gamma-MoC (space group P-6m2) was studied in DFT-HSE06, where its theoretical bandgap equals 0.0 eV. Experimentally, MoC (phase not stated) has a band gap of 0 eV (a metal, no gap).
Within DFT-HSE06, orthorhombic Al3PSb2 (space group Imm2, no. 44) is found to have a theoretical bandgap of 1.5 eV.
Within DFT-HSE06, T′-La2PdO4 (on the lattice of La2CuO4) (remark: doubtful) is found to have a theoretical bandgap of 0.6 eV.
orthorhombic CdHg2S3 (space group Imm2, no. 44) (on the lattice of MgHg2S3) was studied in DFT-PBEsol, where its theoretical bandgap equals 0.0 eV.
MgMoO4 (space group I41/amd) was studied in LMBJ, where its theoretical bandgap equals 4.5 eV. Experimentally, MgMoO4 (C2/m) has a band gap of 4.97 eV (single crystal, optical absorption edge).
monoclinic ordered Mg0.75Zn0.25O (space group C2/m, no. 12) (+1.5% biaxial strain in the (100) plane, other dimensions held) was studied in DFT-r2SCAN, where its theoretical bandgap equals 3.9 eV.
Within DFT-HSE06, spinel Ni2GeO4 (at 8 GPa) is found to have a theoretical bandgap of 3.9 eV.
Within MS2, Cu2Al7 (space group P-31m) (on the lattice of Ag2Al7) is found to have a theoretical bandgap of 0.0 eV.
B1 CdO was studied in r²SCAN-L, where its theoretical bandgap equals 0.0 eV. In the lab, CdO (Fm-3m) shows a band gap of 0.8 eV (rock-salt, 298 K, indirect).
orthorhombic Ag2ScF5 (space group Immm, no. 71) was studied in DFT-HSE06, where its theoretical bandgap equals 3.5 eV.
Within DFT-HSE06, orthorhombic RbC2N2I3 (space group Pmmn, no. 59) is found to have a theoretical bandgap of 4.2 eV.
Within GW (G0W0@r²SCAN), orthorhombic Mg2ZnO3 (space group Immm, no. 71) is found to have a theoretical bandgap of 5.4 eV.
ZnAl2O4 spinel (space group Fd-3m) (-0.75% uniaxial strain along [110]) was studied in mBEEF, where its theoretical bandgap equals 4.9 eV.
cubic Cs2NaCdF6 (space group Fm-3m, no. 225) (at 4 GPa) was studied in DFT (LDA) (remark: doubtful: a missing or small moment may come from starting with too little spin, or none), where its theoretical bandgap equals 0.0 eV.
rhombohedral MgHf2C (space group R-3m, no. 166) was studied in DFT-r2SCAN, where its theoretical bandgap equals 0.0 eV.
trigonal Ti3Sn2S5Se5 (space group P3m1, no. 156) (at 8 GPa) was studied in HSE06+D3(BJ), where its theoretical bandgap equals 0.0 eV.
AlB5N6 (space group R3) was studied in DFT-HSE06, where its theoretical bandgap equals 6.6 eV.
tetragonal Zr5Ru3 (space group P4/mmm, no. 123) was studied in DFT-HSE06, where its theoretical bandgap equals 0.0 eV.
AgCNS (space group C2/c) was studied in DFT-r2SCAN (remark: doubtful: it relaxed to a cell whose proportions differ from the given one's by over 8%), where its theoretical bandgap equals 2.7 eV. Measurements on AgCNS (C2/c) find a band gap of 3.4 eV (powder, nanostructure, diffuse reflectance).
Within DFT-HSE06, tetragonal In2GaP2As (space group I-4m2, no. 119) (+1.5% biaxial strain in the (001) plane) is found to have a theoretical bandgap of 1.2 eV.
monoclinic ordered AgAlS0.5Se1.5 (space group C2, no. 5) was studied in DFT-PBEsol, where its theoretical bandgap equals 1.3 eV.
tetragonal LaHg3Al (space group I4mm, no. 107) (-0.5% biaxial strain in the (001) plane) was studied in DFT (LDA), where its theoretical bandgap equals 0.0 eV.
Within HSE12, rhombohedral Sr2PdCu (space group R3m, no. 160) is found to have a theoretical bandgap of 0.0 eV.
In2GaAl3As6 (space group C222) was studied in SOGGA11-X, where its theoretical bandgap equals 3.2 eV.